First-principles data

We ran DFT-PBEsol on ordered In₀.₅Ga₀.₅P₀.₇₅Sb₀.₂₅ in Cm, no. 8 (-3% equibiaxial strain in (010)) and found that its lattice parameter along the a axis is 13.34 Å, its b is 4.199 Å, its lattice parameter c is 6.931 Å, its density is 5.068 g/cm^3, its average nearest-neighbor distance is 2.428 Å and its shortest In–neighbor distance in the first coordination shell is 2.463 Å.
When Ni5Co2SiGe3 in P3m1 is calculated with DFT-r2SCAN, the lattice parameter along the a axis is 3.909 Å, the lattice parameter c is 9.884 Å, the density is 8.346 g/cm^3, the average nearest-neighbor distance is 2.323 Å, the shortest Co–neighbor distance in the first coordination shell is 2.261 Å and the d_max from Co to its first coordination shell is 2.648 Å.
We ran DFT-r2SCAN on Al₄Co₄TaTi₃ in Pmm2, no. 25 and found that its lattice parameter along the a axis is 3.667 Å, its b is 3.728 Å, its lattice parameter c is 11.96 Å, its density is 6.784 g/cm^3, its average nearest-neighbor distance is 2.615 Å and its shortest Ta–neighbor distance in the first coordination shell is 2.617 Å.
When Nb₃B₄ in Immm, no. 71 (+1% equibiaxial strain in (100)) is calculated with DFT-r2SCAN, the lattice parameter along the a axis is 3.129 Å, the b is 3.335 Å, the lattice parameter c is 14.24 Å, the density is 7.197 g/cm^3, the average nearest-neighbor distance is 2.083 Å and the shortest B–neighbor distance in the first coordination shell is 1.833 Å. Experiment gives Nb3B4 (Immm) a = 3.137, b = 3.305, c = 14.82 Å (diffraction, on the paper's own axes). Experiment gives unstrained Nb3B4 (D7b, orthorhombic, Immm) a density of 7.33 g/cm³.
When delafossite AlAgO₂ in R3̄m, no. 166 is calculated with DFT-HSE06, the lattice parameter along the a axis is 2.889 Å, the lattice parameter c is 18.33 Å, the density is 6.277 g/cm^3, the average nearest-neighbor distance is 1.966 Å, the shortest O–neighbor distance in the first coordination shell is 1.921 Å and the d_max from O to its first coordination shell is 2.101 Å. In experiments on it, a = 2.887, c = 18.316 Å (3-layer polytype, powder XRD).
When COS in R3m, no. 160 is calculated with HSE06+D3, the lattice parameter along the a axis is 6.358 Å, the lattice parameter c is 5.883 Å, the density is 1.453 g/cm^3, the average nearest-neighbor distance is 1.290 Å, the shortest O–neighbor distance in the first coordination shell is 1.162 Å and the d_max from O to its first coordination shell is 1.162 Å. As measured, COS (R3m) has a = 6.21, c = 5.87 Å (F0_2, below 135 K).
We ran HSE06+D3 on C₄Cl₆ in C2/m, no. 12 and found that its lattice parameter along the a axis is 8.793 Å, its lattice parameter c is 5.916 Å, its density is 1.572 g/cm^3, its average nearest-neighbor distance is 1.590 Å, its lattice angle β of the conventional cell is 108.5 ° and its shortest Cl–neighbor distance in the first coordination shell is 1.766 Å.
When NiPt₆Fe in P4/mmm, no. 123 (+2% equibiaxial strain in (001)) is calculated with DFT-PBEsol, the lattice parameter along the a axis is 3.917 Å, the lattice parameter c is 7.474 Å, the density is 18.61 g/cm^3, the average nearest-neighbor distance is 2.705 Å, the shortest Fe–neighbor distance in the first coordination shell is 2.703 Å and the d_max from Fe to its first coordination shell is 2.770 Å.
We ran DFT-r2SCAN on CoNiCu4Al4 in Cm (at 4.5 GPa) and found that its lattice parameter along the a axis is 11.46 Å, its b is 3.973 Å, its lattice parameter c is 6.583 Å, its density is 6.344 g/cm^3, its average nearest-neighbor distance is 2.377 Å and its shortest Al–neighbor distance in the first coordination shell is 2.271 Å.
We ran HSE06+D3 on alpha-CF₄ (at 1.5 GPa) (remark: doubtful: two programs disagree under rVV10) and found that its lattice parameter along the a axis is 8.219 Å, its b is 4.092 Å, its lattice parameter c is 7.954 Å and its relative change in volume ΔV/V0 is -12.73 %. As measured, CF4 (C2/c) has a = 8.435, b = 4.32, c = 8.48 Å (diffraction, on the paper's own axes).
When HfIn₂SiO₇ in Cm, no. 8 (uniaxial strain ∥ [001]: +1.6%) is calculated with DFT-HSE06, the lattice parameter along the a axis is 6.566 Å, the b is 8.777 Å, the lattice parameter c is 5.302 Å, the density is 6.078 g/cm^3, the average nearest-neighbor distance is 1.829 Å and the shortest In–neighbor distance in the first coordination shell is 2.042 Å.
We ran DFT-r2SCAN on V5Mo3 in P4/mmm (+1.2% uniaxial strain along [001]) and found that its lattice parameter along the a axis is 3.037 Å, its lattice parameter c is 12.26 Å, its density is 7.966 g/cm^3, its average nearest-neighbor distance is 2.633 Å, its shortest Mo–neighbor distance in the first coordination shell is 2.627 Å and its d_max from Mo to its first coordination shell is 2.652 Å.
We ran DFT-r2SCAN on Cd₅BeTe₆ in P3m1, no. 156 (-1.2% equibiaxial strain in (112̄0)) and found that its lattice parameter along the a axis is 4.494 Å, its lattice parameter c is 22.25 Å, its density is 5.633 g/cm^3, its average nearest-neighbor distance is 2.726 Å, its shortest Cd–neighbor distance in the first coordination shell is 2.800 Å and its d_max from Cd to its first coordination shell is 2.817 Å.
We ran DFT-r2SCAN on AlCu₂Ag₂ in Imm2, no. 44 (uniaxial strain ∥ [100]: -2%) and found that its lattice parameter along the a axis is 2.829 Å, its b is 3.585 Å, its lattice parameter c is 14.18 Å, its density is 8.538 g/cm^3, its average nearest-neighbor distance is 2.654 Å and its shortest Al–neighbor distance in the first coordination shell is 2.598 Å.
When BiZnPd₅ in P4/mmm, no. 123 (+3% equibiaxial strain in (001)) is calculated with DFT-r2SCAN, the lattice parameter along the a axis is 4.065 Å, the lattice parameter c is 7.358 Å, the density is 11.01 g/cm^3, the average nearest-neighbor distance is 2.726 Å, the shortest Zn–neighbor distance in the first coordination shell is 2.719 Å and the d_max from Zn to its first coordination shell is 2.874 Å.
We ran DFT-PBEsol on Ni₂PtCo₃FeMn in P2/m, no. 10 (+2.4% equibiaxial strain in (001)) and found that its lattice parameter along the a axis is 5.186 Å, its b is 3.613 Å, its lattice parameter c is 5.011 Å, its density is 10.62 g/cm^3, its average nearest-neighbor distance is 2.458 Å and its shortest Fe–neighbor distance in the first coordination shell is 2.505 Å.
When AgPt7 in R-3m (at 7.5 GPa) is calculated with DFT-r2SCAN, the lattice parameter along the a axis is 2.754 Å, the lattice parameter c is 55.11 Å, the density is 20.28 g/cm^3, the average nearest-neighbor distance is 2.754 Å, the shortest Pt–neighbor distance in the first coordination shell is 2.754 Å and the d_max from Pt to its first coordination shell is 2.830 Å.
When Ta2CrMn3 in R-3m (spins 120° order) is calculated with DFT-PBEsol, the lattice parameter along the a axis is 4.825 Å, the lattice parameter c is 11.48 Å, the density is 12.46 g/cm^3 and the average nearest-neighbor distance is 2.499 Å.
We ran DFT-r2SCAN on Y2Cu2In in P4/mbm and found that its lattice parameter along the a axis is 7.466 Å, its lattice parameter c is 3.787 Å, its density is 6.604 g/cm^3, its average nearest-neighbor distance is 2.762 Å, its shortest Y–neighbor distance in the first coordination shell is 2.897 Å and its d_max from Y to its first coordination shell is 2.917 Å.
We ran DFT-r2SCAN on rhombohedral NiLaO₃ (-1.5% equibiaxial strain in (0001)) and found that its lattice parameter along the a axis is 5.344 Å, its lattice parameter c is 13.25 Å, its density is 7.470 g/cm^3, its average nearest-neighbor distance is 2.021 Å, its shortest O–neighbor distance in the first coordination shell is 1.907 Å and its d_max from O to its first coordination shell is 1.907 Å. Experiment gives unstrained NiLaO3 (R-3c) a = 5.456, c = 13.143 Å (298 K, X-ray powder diffraction). Experiment gives unstrained NiLaO3 (rhombohedral, R-3c) a density of 7.219 g/cm³.
When ordered EuMg₀.₅Zn₀.₅Al₃ in C222, no. 21 (-1.5% equibiaxial strain in (100)) is calculated with DFT-PBEsol, the lattice parameter along the a axis is 6.091 Å, the b is 11.19 Å, the lattice parameter c is 5.960 Å, the density is 4.544 g/cm^3, the average nearest-neighbor distance is 2.691 Å and the shortest Zn–neighbor distance in the first coordination shell is 2.560 Å.
When RhTa₃ in Cmcm, no. 63 is calculated with DFT-PBEsol, the lattice parameter along the a axis is 6.432 Å, the b is 9.055 Å, the lattice parameter c is 4.524 Å, the density is 16.28 g/cm^3 and the average nearest-neighbor distance is 2.752 Å.
We ran DFT-PBEsol on Al₂NbZr₃C₂ in P3̄m1, no. 164 and found that its lattice parameter along the a axis is 3.245 Å, its lattice parameter c is 28.62 Å, its density is 5.658 g/cm^3 and its average nearest-neighbor distance is 2.427 Å.
When SnTiHfS₆ in R3, no. 146 is calculated with HSE06+D3, the lattice parameter along the a axis is 6.172 Å, the lattice parameter c is 18.03 Å, the density is 4.501 g/cm^3 and the average nearest-neighbor distance is 2.460 Å.
When ordered Hg₀.₅Zn₀.₅S₀.₇₅Te₀.₂₅ in R3m, no. 160 is calculated with DFT-r2SCAN, the lattice parameter along the a axis is 4.083 Å, the lattice parameter c is 41.11 Å, the density is 6.342 g/cm^3, the average nearest-neighbor distance is 2.446 Å, the shortest Zn–neighbor distance in the first coordination shell is 2.315 Å and the d_max from Zn to its first coordination shell is 2.448 Å.
We ran DFT-r2SCAN on Al₃Y₂Si₂ in C2/m, no. 12 (-3.6% equibiaxial strain in (100)) and found that its lattice parameter along the a axis is 10.33 Å, its b is 3.895 Å, its lattice parameter c is 6.375 Å, its density is 4.144 g/cm^3, its average nearest-neighbor distance is 2.591 Å and its shortest Si–neighbor distance in the first coordination shell is 2.363 Å. In the lab, Al3Y2Si2 (C2/m) shows a = 10.22, b = 4.035, c = 6.617 Å (X-ray diffraction, on the paper's own axes).
When C8H10N2O6 in P1 (-1.2% uniaxial strain along [100]) is calculated with r²SCAN+D3(BJ), the lattice parameter along the a axis is 4.773 Å, the b is 5.339 Å, the lattice parameter c is 9.468 Å, the density is 1.647 g/cm^3, the average nearest-neighbor distance is 1.101 Å and the shortest H–neighbor distance in the first coordination shell is 0.980 Å. When C8H10N2O6 (P1) is measured, a = 4.918, b = 5.49, c = 9.532 Å (293 K, X-ray diffraction, on the paper's own axes).
We ran DFT-r2SCAN on Sn₃Ge₅Si₆ in Cm, no. 8 and found that its lattice parameter along the a axis is 13.47 Å, its b is 4.056 Å, its lattice parameter c is 12.21 Å, its density is 4.444 g/cm^3, its average nearest-neighbor distance is 2.442 Å and its lattice angle β of the conventional cell is 96.02 °.
We ran r²SCAN+rVV10 on Pb3P2O8 in C2/m and found that its lattice parameter along the a axis is 9.454 Å, its b is 5.453 Å, its lattice parameter c is 7.413 Å, its density is 7.792 g/cm^3, its average nearest-neighbor distance is 1.749 Å and its lattice angle β of the conventional cell is 115.2 °. Experimentally, Pb3P2O8 (low-temperature monoclinic, C2/c) has a density of 7.38 g/cm³ (single crystal, directly measured density).
We ran DFT-r2SCAN on ordered LaZnAl₀.₇₅In₀.₂₅ in Pm, no. 6 (uniaxial strain ∥ [100]: -2.25%) and found that its lattice parameter along the a axis is 7.577 Å, its b is 4.710 Å, its lattice parameter c is 7.886 Å, its density is 5.978 g/cm^3, its average nearest-neighbor distance is 2.849 Å and its shortest In–neighbor distance in the first coordination shell is 2.742 Å.
We ran DFT-r2SCAN on CaCuAs in I41md and found that its lattice parameter along the a axis is 4.115 Å, its lattice parameter c is 14.32 Å, its density is 4.893 g/cm^3 and its average nearest-neighbor distance is 2.633 Å.
We ran HSE06+D3 on InAl3S4 in P63mc and found that its lattice parameter along the a axis is 3.622 Å, its lattice parameter c is 32.59 Å, its density is 2.905 g/cm^3, its average nearest-neighbor distance is 2.358 Å, its shortest Al–neighbor distance in the first coordination shell is 2.319 Å and its d_max from Al to its first coordination shell is 2.580 Å.